First-principles data

- Sr$_{3}$BaTe$_{2}$Se$_{2}$ (R3m): r2SCAN mean atomic volume 35.6 Å³/atom
- GaCuPt$_{2}$ (P4/mmm): r2SCAN mean atomic volume 14.0 Å³/atom
- Pb3CdS4 (R-3m): r²SCAN+rVV10 mean atomic volume 24.5 Å³/atom
- Pt$_{5}$Mn$_{3}$ (Cmmm): r2SCAN mean atomic volume 14.8 Å³/atom
- GaRuO4 (P21/c): r²SCAN+rVV10 mean atomic volume 10.2 Å³/atom
- ZnMg$_{4}$O$_{5}$ (P$\bar{1}$): r2SCAN mean atomic volume 9.4 Å³/atom
- Ca$_{9}$As$_{2}$S$_{6}$ (P$\bar{3}$1m): r2SCAN mean atomic volume 25.9 Å³/atom
- Al$_{6}$AsP$_{5}$ (C2): r²SCAN+rVV10 mean atomic volume 20.8 Å³/atom
- VCuK$_{2}$Se$_{4}$ (Fddd): r²SCAN+rVV10 mean atomic volume 26.7 Å³/atom [measured: volume = 27.39 Å³/atom (293 K, diffraction)]
- SnCu$_{2}$Hf$_{3}$ (Cmcm), spin-paired calculation: r2SCAN mean atomic volume 19.1 Å³/atom
- Mg5VO6 (C2/m): r²SCAN+U mean atomic volume 9.5 Å³/atom
- Pt$_{2}$Mn$_{9}$B$_{8}$ (I$\bar{4}$m2): r2SCAN mean atomic volume 9.6 Å³/atom